AgAl₃Te₅ [#4]; r2SCAN meta-GGA; ΔH_f: -0.50 eV atom⁻¹
Rb₂InAsCl₆ [#225]; r2SCAN+rVV10; mass density: 3.18 g/cc; E_hull (compound itself excluded from the hull): 210 meV atom⁻¹; energy of cohesion: 3.00 eV atom⁻¹
Cs2MgHgF6 [Fm-3m]; an optimally tuned hybrid with spin-orbit coupling; computed bandgap: 7.38 eV
Na₂CdO₂ [#9]; r2SCAN meta-GGA; ΔH_f: -1.32 eV atom⁻¹
MnAuF5 [C2/c]; r2SCAN+U; ΔH_f: -1.99 eV atom⁻¹
Ag₂SnTe₂ [#166]; r2SCAN+rVV10; ΔH_f: -0.11 eV atom⁻¹
Ba₂MnTeO₆ [#225]; HSE06 hybrid DFT; volume per atom: 13.9 A^3/atom [experimental value: volume = 13.91 Å³/atom (diffraction)]
WSeBr₃ [#12]; r2SCAN+rVV10; volume per atom: 26.7 A^3/atom